Calculated properties

At the MACE-MPA-0 (machine-learned potential) level, tetragonal MoFeIr2 in P4/mmm (under uniaxial strain of -1.2% in the [001] direction) shows a strain energy E_s of 2.552 meV per atom and a longitudinal stress in uniaxial tension (+) or compression (−) of -4.765 GPa.
At the r2SCAN+rVV10 level, trigonal ordered SnSe1.5Te0.5 in P3m1 shows an atomic volume of 27 A^3/atom.
According to LDA, rhombohedral KBiSTe in R3m has an elastic stiffness constant C33 of 53.71 GPa, an elastic stiffness constant C44 of 24.89 GPa, a ν_VRH of 0.268, an aggregate compressional wave velocity V_P of 3.421 km s⁻¹, a polycrystalline shear wave velocity of 1.926 km s⁻¹ and a Debye temperature derived from elastic moduli of 205.1 K.
According to rVV10, orthorhombic CuNCO in Cmcm has a bulk modulus B_0 of 22 GPa.
According to optB88-vdW, tetragonal NbWPd8 in P4/m has a density of states N(E) averaged over approximately E_F ± 0.2 eV of 0.712 states/eV per atom.
According to rVV10, monoclinic C10H24P2O4 in C2/m (pressurized to 2 GPa) (remark: doubtful) has a reciprocal of the direction-averaged inverse hole effective mass of 2.560 m0.
At the TPSS level, tetragonal ordered Hf0.25Zr0.75O2 in I-42m shows a median of the energy distribution of optical transitions of 8.248 eV.
At the SG4 level, Nb3ZnIn2 in P4/mmm shows an atomic volume of 18 A^3/atom.
At the MACE-MPA-0 (machine-learned potential) level, orthorhombic Au2Cu3NiGa2 in Amm2 shows a bulk modulus B_0 of 124 GPa.
According to WC, tetragonal MgInSnSb in P4mm (remark: doubtful) has a density of states N(E) averaged over approximately E_F ± 0.2 eV of 0.410 states/eV per atom and an avg. Fermi velocity v_F of 9.323 10⁵ m/s.
At the rMGGAC level, cubic perovskite potassium manganese chloride (pressurized to 4 GPa) shows a net magnetization of 0.0 μ_B/atom.
As measured, BaTiO3 (P4mm) has an electron mass of 6.5 m_e. At the HSE06 level, orthorhombic BaTiO3 (barium titanate) in Amm2 shows a m_e* of 0.79 m0.
At the MACE-MPA-0+D3(BJ) (machine-learned potential) level, wurtzite cadmium telluride in P6_3mc (+0.8% isotropic strain within the (10-10) plane) shows a strain energy E_s of 0.705 meV per atom and a mean in-plane stress σ_∥ (positive = tensile) of 0.402 GPa.
According to r2SCAN+D3(BJ), monoclinic VTeS in P2/m (NM calculation) has a density of states N(E) averaged over approximately E_F ± 0.4 eV of 0.625 states/eV per atom and a ΔE with respect to the FM-initialized state of 112.2 meV per V atom.
According to r²SCAN, rhombohedral KBa2O6I in R-3 has a ΔH_f of -2.0 eV atom⁻¹.
At the rev-vdW-DF2 level, Pb2SSe in P4/nmm shows an atomic volume of 28 A^3/atom.
According to r²SCAN, cubic CuVO3 in Im-3 (-3% isotropic strain within the (001) plane) has a density of states N(E) averaged over approximately E_F ± 0.4 eV of 0.454 states/eV per atom and a mean in-plane stress σ_∥ (positive = tensile) of -16.17 GPa.
At the HSE06 level, tetragonal ordered LaPt2Ga0.5Al1.5 in P-4m2 shows a ΔH_f of -1.2 eV atom⁻¹.
At the r²SCAN level, monoclinic LaGdO3 (lanthanum gadolinium oxide) in P2/c (remark: doubtful) shows a m_e* of 2.10 m0.
Experiment gives Cs2TeI6 (Fm-3m) an optical gap of 1.59 eV (approximate, UV-visible diffuse reflectance). According to HSE06, cubic Cs2TeI6 (cesium tellurium iodide) in Fm-3m has a computed band-gap energy of 1.9 eV.
At the Stillinger-Weber (force field) level, trigonal Cd5ZnSTe5 in P3m1 (remark: without LO-TO splitting) shows a highest optical phonon frequency at Γ of 334 cm⁻¹.
At the r2SCAN+rVV10 level, tetragonal SrIr2Si2 in I4/mmm shows a computed band-gap energy of 0.0 eV.
According to TASK, Sr3AsClBr2 in P4/mmm (-0.5% biaxial strain in the (001) plane) has a m_e* of 0.44 m0.
According to GW (G0W0 from HSE06), In3BP2As2 in Cmm2 has a computed lowest direct bandgap of 1.236 eV.
When CuInSe2 (I-42d) is measured, the shear modulus is 21.81 GPa (polycrystal, 295 K, from pulse-echo speeds of sound), the Poisson's ratio is 0.35 (polycrystal, 295 K, from pulse-echo speeds of sound) and the longitudinal speed of sound is 4.143 km/s (polycrystal, 295 K, ultrasonic pulse-echo). When CuInSe2 (chalcopyrite, I-42d) is measured, the Young's modulus is 68.8 GPa (ultrasound). According to PBEsol, monoclinic CuInSe2 (copper indium diselenide) in C2/m has a density of states N(E) averaged over approximately E_F ± 0.4 eV of 0.344 states/eV per atom, a G_VRH of 23.61 GPa, a Hill Young's modulus E_H of 63.71 GPa, a highest zone-center phonon frequency of the computed cell of 260.2 cm⁻¹, a ν_VRH of 0.349 and an aggregate compressional wave velocity V_P of 3.842 km s⁻¹.
According to rVV10, rhombohedral As2SeTe2 in R-3m has an atomic volume of 28 A^3/atom.
According to SOGGA, tetragonal O (oxygen) in P4_2/mnm (pressurized to 8 GPa) has a computed band-gap energy of 0.0 eV.
At the GW (G0W0 from PBE) level, monoclinic ordered Ge0.25Sn0.75O2 in P2/m shows a computed band-gap energy of 2.4 eV.
According to PBEsol, orthorhombic ordered Mn2FeAl0.5Ga0.5 in Pmmm has an atomic volume of 12 A^3/atom.
At the LDA level, monoclinic MgBiF6 in C2/m shows an atomic volume of 12 A^3/atom.
At the PET-OMAD-S (machine-learned potential) level, rhombohedral Ge7STe6 in R-3m shows a bulk modulus B_0 of 54 GPa.
In experiments on unstrained Al (Fm-3m), the volume is 16.60 Å³/atom (diffraction). According to r²SCAN, dhcp aluminum (+1.5% isotropic strain within the (0001) plane) has an atomic volume of 16 A^3/atom.